First-principles data

DFT-HSE06 predicts that Al3B2P4As(010) in Cm, #8 (3.6 Å thick film) has a calculated direct band gap of 2.473 eV. DFT (LDA) gives a (110)-oriented surface of cadmium cyanamide (CdCN2) in I-42d, #122 (3.4 Å thick film) a calculated direct band gap of 3.101 eV. WC gives Ba3Lu2O6 in I4/mmm a calculated direct band gap of 2.420 eV. DFT-r2SCAN gives CuNbO3(010) in P-1, #2 (13.5 Å thick film) a calculated direct band gap of 1.303 eV. In experiments on bulk CuNbO3 (C2/m), the smallest direct gap is 2.09 eV (powder, diffuse reflectance). HISS gives SrAgP(11-20) in P6_3/mmc, #194 (6.5 Å thick film) a calculated direct band gap of 0.917 eV. HISS predicts that a (001)-cut slab of BaMgS2 (roughly 9 angstroms thick, using the ordered phase's crystallographic axes, outermost barium atoms replaced by calcium) has a calculated direct band gap of 3.636 eV. DFT-PBEsol predicts that BeCdSe2 in Pna2_1, #33 has a calculated direct band gap of 1.842 eV. DFT-HSE06 gives the (010) surface of SrAgBiSe3 in P21/m (6.3 Å film) a calculated direct band gap of 1.639 eV. DFT-r2SCAN predicts that SrZn2F6(010) in C2/m, #12 (6.0 Å thick film) has a calculated direct band gap of 5.304 eV. HISS gives a (010)-cut slab of sodium gallate (NaGaO2) (around 7 angstroms thick, outermost sodium swapped out for potassium) a calculated direct band gap of 4.838 eV. DFT-HSE06 predicts that Pd2TeSe6(11-20) in P-31m, #162 (6.7 Å thick film) has a calculated direct band gap of 1.218 eV. DFT-HSE06 gives Pb3Sn2SeTe4(100) in Imm2, #44 (8.9 Å thick film) a calculated direct band gap of 0.980 eV.